Calculations on MnFe4Pt2Ni3 [Pm] with MACE-MPA-0 (machine-learned potential) (remark: without LO-TO splitting) yield an ω_max(Γ) of 253 1/cm.
With DFT (r2SCAN), we obtain for Pb3HfTi2O9 [P4/mmm] (remark: doubtful: it includes the strain energy of another functional's geometry) an E_f of -2.66 eV/atom.
Calculations on MnRuAs [P-62m] ((0001) biaxial strain, ε = -1.5%) with DFT-PBEsol yield a mean atomic volume of 14.1 Å3/atom. Experiment gives unstrained MnRuAs (P-62m) a volume of 14.76 Å³/atom (diffraction).
With SevenNet-0+D3(BJ) (machine-learned potential), we obtain for potassium aluminium tetrafluoride (KAlF4) [Cmmm] (remark: without LO-TO splitting) an ω_max(Γ) of 737 1/cm.
Calculations on LiBGeO4 [I-4] ((001) biaxial strain, ε = +1.2%) with SevenNet-0 (machine-learned potential) yield a mean atomic volume of 10.5 Å3/atom. Experimentally, unstrained LiBGeO4 (I-4) has a volume of 9.99 Å³/atom (diffraction).
With DFT-PBEsol, we obtain for NaBa4Sb3O [I4/mcm] a CBM effective mass of 0.46 m_0.
Calculations on Ba2MnMoO6 [I4/mmm] with RPBE (remark: not the ground state) yield a mean atomic volume of 14.4 Å3/atom. When Ba2MnMoO6 (Fm-3m) is measured, the volume is 13.62 Å³/atom (diffraction).
Calculations on Y3Sc2InN6 [Cm] with PET-OMat-S (machine-learned potential) yield a Voigt–Reuss–Hill shear modulus of 107.4 GPa and a Young's modulus E in the Hill approximation of 264.8 GPa.
With PBE0@PBE, we obtain for a sheet of AuHO2 (+1.5% uniaxial strain along the shortest lattice vector, other dimensions fixed) a calculated bandgap of 3.62 eV.
With DFT (LDA), we obtain for ordered ScGa0.5Al0.5O3 [Cm] (remark: doubtful) a reciprocal of the direction-averaged inverse hole effective mass of 1.786 m_0.
Calculations on titanium orthosilicate (TiSiO4) [I41md] ((100) biaxial strain, ε = -0.75%) with DFT-PBE yield a calculated bandgap of 1.62 eV.
With DFT (r2SCAN), we obtain for GeBiGaSe4 [I-4m2] a calculated bandgap of 0.00 eV.
Calculations on MoSSe [P-6m2] (+1% biaxial strain in the (0001) plane) with GFN1-xTB (tight binding) (remark: doubtful: it relaxed to a cell whose proportions differ from the given one's by over 8%) yield a calculated minimum direct energy gap of 0.482 eV.
Calculations on CsKNiF4 [P4/mmm] with PBE+U yield a mean atomic volume of 17.7 Å3/atom.
Calculations on wolframite-type ScNbO4 [P2/c] (+2% biaxial strain in the (001) plane) with DFT-PBEsol (remark: doubtful) yield a reciprocal of the direction-averaged inverse hole effective mass of 2.363 m_0.
With DFT-PBEsol, we obtain for half-Heusler NiZnSb a mean density of states in a window of roughly ±0.2 eV centred on EF of 0.371 states/eV per atom and a mean Fermi speed of 8.585 10⁵ m/s.
With DFT-PBEsol, we obtain for ordered SrZr0.5Ti0.5O3 [P4mm] (with the lattice vectors of Ba2ZrTiO6) a nearest-neighbor distance averaged over all atoms of 2.092 Å and an average distance from the Sr site to its 12 nearest neighbors of 2.915 Å.
With DFT (r2SCAN), we obtain for GaInNSb [R3m] (remark: doubtful) a mean Fermi speed of 9.247 10⁵ m/s.
Calculations on a sheet of ZrSnSe3Te (isotropic in-plane strain of +1.5%) with PET-OMAD-S (machine-learned potential) (remark: without LO-TO splitting) yield an ω_max(Γ) of 240 1/cm.
With RPBE, we obtain for PtCoAl4 [I422] a mean density of states in a window of roughly ±0.2 eV centred on EF of 0.577 states/eV per atom, a Voigt–Reuss–Hill shear modulus of 36.58 GPa, a Young's modulus E in the Hill approximation of 99.40 GPa, an elastic stiffness constant C11 of 158.1 GPa, an elastic stiffness constant C12 of 136.4 GPa and an elastic stiffness constant C13 of 67.60 GPa.
Calculations on HfSSe [P3m1] with PBE+D3(BJ) yield a B0 of 38 GPa.
Calculations on Fe3Mn4Pt [I4/mmm] with DFT (LDA) (remark: doubtful: a missing or small moment may come from starting with too little spin, or none) yield an E_f of -0.08 eV/atom.
With CHGNet 0.3.0+D3(BJ) (machine-learned potential), we obtain for t-hafnium(IV) oxide ((110) biaxial strain, ε = +1%) a mean atomic volume of 11.3 Å3/atom. In experiments on unstrained HfO2 (P21/c), the volume is 11.53 Å³/atom (diffraction).
Calculations on a sheet of hafnium(IV) selenide (HfSe2) with DFT-PBE yield a nearest-neighbor distance averaged over all atoms of 2.685 Å, an out-of-plane distance between the outermost atoms of 3.146 Å, a lattice parameter along the a axis of 3.768 Å and an average distance from the Se site to its 3 nearest neighbors of 2.685 Å.
Calculations on Ta5V5N12 [P321] with WC yield a calculated bandgap of 0.00 eV.
Calculations on ordered Ga0.5Al0.5Se0.5S0.5 [P3m1] with GW (G₀W₀@PBE) yield a calculated minimum direct energy gap of 2.770 eV.
Calculations on CeLaRu4 [F-43m] with MS2 (remark: doubtful) yield a mean density of states in a window of roughly ±0.2 eV centred on EF of 0.905 states/eV per atom.
Calculations on MgZnTe2 [P3m1] with DFT-PBEsol (remark: without LO-TO splitting) yield an ω_max(Γ) of 263 1/cm.
Calculations on ordered In0.75Ga0.25P [P-43m] with PBE+D3(BJ) yield an E_f of -0.25 eV/atom.
Calculations on ditantalum pentoxide (Ta2O5) [C2/m] (starting from the C2 structure) with SevenNet-l3i5 (machine-learned potential) yield an E_f of -2.74 eV/atom. Experiment gives Ta2O5 (phase not stated) a formation enthalpy of -489 kcal/mol (298 K).
With RPBE, we obtain for ordered Si0.5Sn0.5 [Pmma] ((001)-plane biaxial strain: +1.5%, cell clamped out of plane) a calculated bandgap of 0.00 eV.
Calculations on ordered Ga0.75Al0.25P [Pmm2] (-1% uniaxial deformation along [001]) with DFT-PBE yield a reciprocal of the direction-averaged inverse hole effective mass of 0.242 m_0, an E_strain of 0.655 meV per atom and a uniaxial stress σ (positive in tension) of -0.924 GPa.